First-principles data

orthorhombic ScWO4 (space group Cmmm, no. 65) | HSE06 hybrid DFT | K0: 227 GPa
orthorhombic SnSi6C7 (space group Imm2, no. 44) | TASK | calculated band gap: 1.42 eV
triclinic Zr6RuS (space group P-1, no. 2) | r2SCAN meta-GGA | density of states within about 0.2 eV of the Fermi energy: 0.567 states/eV per atom
orthorhombic Cd2FeHgTe4 (space group Pmm2, no. 25), +0.75% strain applied along the [010] axis | HISS | largest on-site spin moment: 3.690 Bohr magnetons | strain energy: 0.283 meV per atom | uniaxial tensile stress (negative in compression): 0.355 GPa
cubic SrAg5 (space group F-43m, no. 216) | DFT-LDA | density of states within about 0.2 eV of the Fermi energy: 0.505 states/eV per atom
orthorhombic C10H4F2O2S (space group Pnma, no. 62), at 6 GPa | rVV10 | hole eff. mass (directional harmonic avg.): 2.047 m_e
Li2HgSiSSe3 (space group P1), P1 order with 67% unlike pairs | HSE06 hybrid DFT | cell volume per atom: 23.5 Å³/atom
monoclinic Sr2LuSbO6 (space group C2/m, no. 12) | r2SCAN meta-GGA | θD from the mean sound velocity: 458.2 K
monoclinic ZrTiSe3Te (space group Cm, no. 8), at 4.5 GPa | DFT-LDA | density of states within about 0.2 eV of the Fermi energy: 0.253 states/eV per atom
cubic V3Zn (space group Pm-3m, no. 221), spins antiparallel between neighbouring (111) planes | DFT-LDA | density of states within about 0.4 eV of the Fermi energy: 1.268 states/eV per atom | largest on-site spin moment: 0.000 Bohr magnetons
triclinic C16H2Br2F10N4 (space group P-1, no. 2), at 6 GPa | PET-OMat-S+D3(BJ) (machine-learned potential) | cell volume per atom: 10.0 Å³/atom [expt.: C16H2Br2F10N4 (P-1) at ambient pressure: volume = 12.45 Å³/atom (100 K, diffraction)]
hexagonal CuAg6Bi2 (space group P-62m, no. 189), using the CuAg6Sb2 cell parameters | r2SCAN meta-GGA (remark: doubtful: the k-mesh, or the interpolation on it, may be too coarse) | density of states within about 0.2 eV of the Fermi energy: 0.300 states/eV per atom